Calculated properties

- copper chromium disulfide (P6₃/mmc, no. 194): PBEsol+DMFT calculated band gap 1.11 eV; vs lab value: CuCrS2 (R3m): band gap = 0.83 eV (nanostructure, UV-vis-NIR absorption)
- Bi2SeO6 (Cmce), on the lattice of Bi2TeO6: HSE calculated band gap 1.77 eV